When GaSiZn2 (Fm-3m) (at 4 gigapascals) is calculated with GGA-PBE (remark: doubtful: the k-mesh, or the interpolation on it, may be too coarse), the D(E) averaged from about 0.2 eV below to about 0.2 eV above EF is 0.412 states/eV per atom and the average Fermi velocity is 10.93 10⁵ m/s.
We ran r2SCAN meta-GGA on GeNb3 (Pm-3m) and found that its D(E) averaged from about 0.2 eV below to about 0.2 eV above EF is 0.846 states/eV per atom.
We ran SevenNet-0 (machine-learned potential) on MgO3Si (Imm2) (relaxed from the Cm phase) and found that its ΔE relative to Imm2 is 0.00 meV/atom.
We ran PW91 on Re2Ta (I4/mmm) and found that its D(E) averaged from about 0.2 eV below to about 0.2 eV above EF is 0.675 states/eV per atom and its average Fermi velocity is 6.423 10⁵ m/s.
When CaZn2 (P6/mmm) (at 3 gigapascals) is calculated with r2SCAN meta-GGA, the calculated E_gap is 0.00 eV.
We ran GGA-PBEsol on N2PSbSr6 (P4/mmm) and found that its min. optical phonon freq. at Γ (imag. as negative) is 40.03 1/cm.
When ordered Hf0.5Zr0.5O2 (P-4m2) (-0.8% uniaxial deformation along [110]) is calculated with GGA-PBE, the calculated E_gap is 4.39 eV.
We ran GGA-PBE on VCr2Ta3C6 (P3) and found that its formation energy from the elements is 0.05 eV atom⁻¹.
When Ga2In2SeTe3 (Pmm2) ([001]–[100] shear strain: +3%) is calculated with r2SCAN meta-GGA, the mean NN distance is 2.865 Å, the smallest first-neighbour distance of gallium is 2.774 Å and the maximum distance from Ga to its first-shell neighbors is 3.038 Å.
When GeMg4O8Sn (P2/m) (fixed Mg4HfSnO8 cell) is calculated with GGA-PBEsol, the static dielectric constant is 13.0.
We ran vdW-DF-cx on ZrTa2C3 (C2/m) and found that its D(E) averaged from about 0.4 eV below to about 0.4 eV above EF is 0.282 states/eV per atom and its ΔE vs. Immm order is -9.378 meV/atom.
We ran r2SCAN meta-GGA on HfN5Ti3V (Cm) and found that its a-axis length is 10.01 Å, its lattice constant b is 3.037 Å, its cell parameter along the c axis is 7.435 Å, its D_calc is 7.476 g/cc, its mean NN distance is 2.073 Å and its lattice parameter β (conventional cell) is 119.5 deg.
We ran GGA-PBEsol on Ba2O6TiZr (P4/mmm) (-3% (001) biaxial strain) and found that its a-axis length is 3.982 Å, its cell parameter along the c axis is 8.297 Å, its D_calc is 6.433 g/cc, its mean NN distance is 2.152 Å, its smallest first-neighbour distance of titanium is 1.978 Å and its maximum distance from Ti to its first-shell neighbors is 1.991 Å.
We ran GGA-PBEsol on LaSb2Zn (P4/nmm) and found that its D_calc is 7.392 g/cc, its mean NN distance is 3.003 Å, its a-axis length is 4.502 Å, its cell parameter along the c axis is 9.928 Å and its mean bond length between the Zn site and its 8 nearest neighbours is 2.975 Å.
When Be3O4Zn (Amm2) is calculated with GGA-PBE, the average volume per atom is 8.6 Å^3/atom.
We ran MACE-MPA-0 (machine-learned potential) on fluorite-type BaF2 and found that its min. optical phonon freq. at Γ (imag. as negative) is 162.9 1/cm.
When a two-dimensional crystal of ordered In0.5Ga0.5Se (fixed InGaS2 cell) is calculated with GGA-PBE (remark: doubtful), the E_vac − E_VBM is 5.40 eV.
We ran GGA-PBE on NdO6PbTaZn (F-43m) (at 10 gigapascals) and found that its highest spin magnetic moment among all atomic sites is 2.972 μB.
When Ge3Si5 (P3m1) (-2% biaxial strain in the (0001) plane) is calculated with HSE06 hybrid DFT, the calculated E_gap is 0.74 eV.
When ordered SnSe1.25S0.75 (Cm) (Cm-type order, 58% pairs of dissimilar atoms) is calculated with PET-MAD-S 1.6+D3(BJ) (machine-learned potential), the average volume per atom is 24.9 Å^3/atom.
We ran PBE0@PBE on ordered Ga0.5Al0.5N (R3m) (-1.5% uniaxial deformation along [11-20]) and found that its calculated E_gap is 4.65 eV.
We ran HSE06 hybrid DFT on GeSi3 (P3m1) and found that its calculated smallest valence-to-conduction band gap at the same k-point is 1.292 eV.
We ran r2SCAN meta-GGA on KSrCO3F (P-6m2) (+3% uniaxial strain along [0001]) and found that its calculated E_gap is 4.63 eV. Experimentally, unstrained KSrCO3F (P-6m2) has an optical gap of 6.36 eV (single crystal, UV transmission cut-off wavelength).
We ran PBE+U on F7Li2MnPt (Imma) and found that its a-axis length is 8.644 Å, its lattice constant b is 10.30 Å and its cell parameter along the c axis is 6.707 Å.
When CoFe2Mn (P2/m) is calculated with GGA-PBEsol, the magnetic moment per atom is 1.86 μB/atom.
We ran PBE0@PBE on CuPt-ordered Ga0.5Al0.5As (+2.4% uniaxial deformation along [0001]) and found that its calculated smallest valence-to-conduction band gap at the same k-point is 2.140 eV.
When Sn3S2Se (P-3m1) is calculated with GGA-PBEsol, the average volume per atom is 24.5 Å^3/atom.
We ran r2SCAN meta-GGA on sphalerite-type CdTe (fixed HgTe cell) and found that its Poisson's ratio (Voigt–Reuss–Hill average) is 0.338, its longitudinal wave velocity of the polycrystalline aggregate is 3.210 km s⁻¹, its transverse sound velocity vt of the polycrystalline aggregate is 1.588 km s⁻¹ and its Debye temperature derived from elastic moduli is 161.5 K. In the lab, unstrained CdTe (cubic, F-43m) shows a Debye temperature of 160 K. In the lab, unstrained CdTe (zincblende, F-43m) shows a Poisson's ratio of 0.41, a longitudinal speed of sound of 3.4 km/s (300 K) and a transverse speed of sound of 1.7 km/s (300 K).
When CsAsI4 (Cmmm) is calculated with r2SCAN meta-GGA (remark: doubtful), the mh* (harmonic average over directions) is 1.020 m_0.
We ran r2SCAN meta-GGA on B2 TiAu (Pm-3m) and found that its average volume per atom is 17.3 Å^3/atom. Measurements on it find a volume of 17.23 Å³/atom (diffraction).
We ran GGA-PBE on NbO5W (I4mm) (at 8 gigapascals) and found that its a-axis length is 5.250 Å, its cell parameter along the c axis is 8.926 Å, its D_calc is 4.816 g/cc, its mean NN distance is 1.851 Å, its smallest first-neighbour distance of niobium is 1.870 Å and its maximum distance from Nb to its first-shell neighbors is 1.925 Å.
When Au3In2Pb (C2) is calculated with GGA-PBE, the D(E) averaged from about 0.2 eV below to about 0.2 eV above EF is 0.390 states/eV per atom.